Simulation summary

formula & symmetry & case & experiment & method & remark & result \\
\hline
Nb2Mo2CN3 & P3m1 & +1.2% uniaxial strain along [0001] & - & BLYP & - & density of states N(E) averaged over approximately E$_F$ ± 0.2 eV 0.398 states/eV per atom \\
orthorhombic MgAg$_2$GeSe$_4$ & Ama2 & - & - & DFT (PBEsol) & - & enthalpy of formation -0.41 eV per atom \\
tetragonal Ag$_2$LiSbTe$_4$ & I$\bar{4}$2m & - & - & HSE06 hybrid DFT & - & computed minimum direct band gap 0.672 eV \\
C14 TiCr$_2$ & P6$_3$/mmc & - & - & rMS-RPBEl & - & enthalpy of formation 0.01 eV per atom \\
tetragonal Cu$_2$AlIn$_5$P$_4$S$_4$ & I$\bar{4}$2m & - & - & HSE06 hybrid DFT & - & atomic volume 22.8 Å³ per atom \\
Ni8N & Fm-3m & - & - & HSE06 hybrid DFT & - & computed bandgap energy 0.00 eV \\
cubic intermetallic Mn$_2$PtIn & F$\bar{4}$3m & - & - & DFT (PBEsol) & - & enthalpy of formation -0.10 eV per atom \\
BaCo2Ge & P63/mmc & - & - & DFT (PBEsol) & - & magnetic moment per atom 0.57 Bohr magnetons per atom \\
cubic cesium rubidium scandium fluoride (Cs$_2$RbScF$_6$) & Fm$\bar{3}$m & - & - & HSE06+BSE & - & binding energy of the lowest Q = 0 exciton 2.598 eV; lowest optically allowed excitonic transition energy 6.333 eV; n(589 nm) with excitonic effects 1.548 \\
orthorhombic intermetallic MnFe$_6$Co & Pmm2 & - & - & BEEF-vdW & - & magnetic moment per atom 2.29 Bohr magnetons per atom \\
zincblende CdSe & F$\bar{4}$3m & - & band gap = 1.7 eV (sphalerite, 300 K, direct) & HSE06 hybrid DFT & - & computed bandgap energy 1.49 eV \\
tetragonal magnesium copper oxide (Mg$_7$CuO$_8$) & P4/mmm & - & - & HISS & - & magnetic moment per atom 0.06 Bohr magnetons per atom \\
tetragonal intermetallic Ni$_3$Au$_4$ & I4/mmm & uniaxial [100] strain of +2.4%, laterally clamped & - & EAM (force field) & - & energy difference ΔE with respect to the unstrained lattice 4.602 meV/atom; uniaxial stress (+ tensile, − compressive) 4.085 GPa \\
alpha-B2O3 & P3121 & -3% uniaxial strain along [0001] & - & r2SCAN meta-GGA & doubtful & directionally averaged hole effective mass (harmonic mean) 3.589 m_e \\
monoclinic zirconium indium telluride (Zr$_2$InTe$_4$) & P2/m & - & - & HISS & - & computed bandgap energy 0.00 eV \\
monoclinic Mn$_2$SiGe & P2$_1$ & (001) in-plane biaxial strain of -0.8% & unstrained MnSi0.5Ge0.5 (alloy, B20 cubic chiral, P213): saturation moment per atom = 0.5 μB (high-field magnetization) & DFT (PBEsol) & - & magnetic moment per atom 0.49 Bohr magnetons per atom \\
tetragonal manganese zinc copper telluride (MnZnCu$_2$Te$_4$) & P$\bar{4}$2m & - & - & PET-OMat-S (machine-learned potential) & not the ground state & G$_{VRH}$ 11.56 GPa; VRH-averaged elastic modulus E 29.42 GPa; largest normal-mode wavenumber at the simulation cell's Brillouin-zone center 204.6 cm⁻¹; ν (Hill average) 0.273; v$_L$ (polycrystal) 2.516 km s⁻¹; S-wave velocity of the polycrystalline material 1.407 km s⁻¹ \\
rhombohedral strontium aluminum platinum oxide (SrAl$_2$PtO$_6$) & R$\bar{3}$ & - & - & r2SCAN meta-GGA & - & computed bandgap energy 3.07 eV \\
cubic intermetallic Hf$_4$Ta$_4$Ti$_7$Mn & P$\bar{4}$3m & at the lattice parameters of Hf$_4$Ta$_4$MnRu$_7$ & - & r2SCAN+SOC & - & density of states N(E) averaged over approximately E$_F$ ± 0.4 eV 1.371 states/eV per atom \\
rhombohedral Sn$_2$Si$_5$C$_4$Ge$_3$ & R3m & - & - & DFT-LDA & doubtful: it includes the strain energy of another functional's geometry & enthalpy of formation 0.38 eV per atom \\
cubic strontium hafnium platinum oxide (Sr$_2$HfPtO$_6$) & Fm$\bar{3}$m & - & - & MACE-MPA-0 (machine-learned potential) & - & G$_{VRH}$ 79.16 GPa; VRH-averaged elastic modulus E 204.3 GPa; second-order elastic constant C$_{11}$ 316.8 GPa; second-order elastic constant C$_{12}$ 85.33 GPa; second-order elastic constant C$_{44}$ 61.13 GPa; ν (Hill average) 0.290 \\
InGaAl5As7 & R3m & - & - & PET-OMAD-S (machine-learned potential) & without LO-TO splitting & highest phonon wavenumber at q = 0 (without LO–TO splitting) 370 cm⁻¹ \\
monoclinic PbSi$_4$O$_9$ & C2 & - & - & evGW@r2SCAN & - & computed minimum direct band gap 5.909 eV \\
V2PdCu & P4/mmm & - & - & r2SCAN meta-GGA & - & atomic volume 13.1 Å³ per atom \\
monoclinic intermetallic RuCuAl$_4$ & C2/m & - & - & PET-OMat-S (machine-learned potential) & doubtful: it relaxed to a cell whose proportions differ from the given one's by over 8% & G$_{VRH}$ 42.31 GPa; VRH-averaged elastic modulus E 113.7 GPa; ν (Hill average) 0.344; v$_L$ (polycrystal) 5.801 km s⁻¹; S-wave velocity of the polycrystalline material 2.830 km s⁻¹; θ$_D$ from the mean sound velocity 390.2 K \\
monoclinic C$_{14}$H$_8$S$_6$ & P2$_1$/c & at a pressure of 2 GPa & - & r2SCAN+D3(BJ) & without LO-TO splitting & highest phonon wavenumber at q = 0 (without LO–TO splitting) 3297 cm⁻¹ \\
MnPd3 & P63/mmc & - & - & vdW-DF2 & - & computed bandgap energy 0.00 eV \\
tetragonal La$_2$PdZnAs$_2$O$_2$ & P$\bar{4}$m2 & - & - & LAK & doubtful: it includes the strain energy of another functional's geometry & enthalpy of formation -2.03 eV per atom \\
Pb3S2Te & C2/m & Immm order & - & r2SCANh & doubtful: it includes the strain energy of another functional's geometry & energy relative to the C2/c ordering 5.973 meV/atom \\
WPt2Ni2 & C2/m & - & - & r2SCAN meta-GGA & - & atomic volume 13.4 Å³ per atom \\
rhombohedral InAs$_4$Al$_2$N$_7$ & R3m & - & - & MS1 & - & density of states N(E) averaged over approximately E$_F$ ± 0.4 eV 0.194 states/eV per atom \\
monoclinic zinc nitride (ZnN$_2$) & C2/m & - & - & r2SCAN meta-GGA & - & ρ$_{calc}$ 3.702 g cm⁻³; avg. NN distance r$_{NN}$ 1.589 Å; a 2.788 Å; unit-cell parameter b 4.829 Å; conventional-cell β 90.01 degrees; avg. NN distance at the Zn site (10 neighbors) 2.917 Å \\